DFT results

When unstrained KO3Ta (Pm-3m) is measured, the volume is 12.69 Å³/atom (298 K, diffraction). Within DFT-r2SCAN, cubic perovskite KO3Ta (-2.4% biaxial strain parallel to (001)) is found to have a volume of 12 Å^3/atom.
When HfNi2Sn (Fm-3m) is measured, the volume is 15.19 Å³/atom (diffraction). Within MACE-MPA-0 (machine-learned potential), full-Heusler HfNi2Sn (Fm-3m, No. 225) is found to have a volume of 15 Å^3/atom.
As measured, Cu3S4Sb (I-42m) has a volume of 19.49 Å³/atom (diffraction). famatinite Cu3S4Sb was studied in DFT-PBEsol, where its volume equals 19 Å^3/atom.
Within PBE+D3, 2H-SnS2 (P-3m1) (+2% biaxial strain in the (0001) plane) is found to have a volume of 24 Å^3/atom.
BeS2Zn (P-4m2, No. 115) ([100] axis strained uniaxially by -0.5%) was studied in PET-OMat-S (machine-learned potential), where its volume equals 17 Å^3/atom.
As measured, Sn (Fd-3m) at ambient pressure has a volume of 34.19 Å³/atom (diffraction). Within GFN1-xTB (tight binding), α-Sn (Fd-3m, No. 227) (under 1.5 GPa) is found to have a volume of 34 Å^3/atom.
Within DFT-PBEsol, TaMo2 (I4/mmm) is found to have a volume of 16 Å^3/atom.
RuAl2 (P4/mmm) was studied in DFT-PBE, where its volume equals 17 Å^3/atom.
In the lab, LaRh3B2 (P6/mmm) shows a volume of 13.63 Å³/atom (diffraction). LaRh3B2 (P6/mmm) was studied in DFT-PBE, where its volume equals 14 Å^3/atom.
Within MACE-MPA-0 (machine-learned potential), MoNbSi (P3m1, No. 156) is found to have a volume of 16 Å^3/atom.
Experimentally, RuTi (Pm-3m) has a volume of 14.42 Å³/atom (diffraction). Within DFT-PBEsol, CsCl-type RuTi is found to have a volume of 14 Å^3/atom.
Within WC, B6P (R-3m, No. 166) is found to have a volume of 9 Å^3/atom.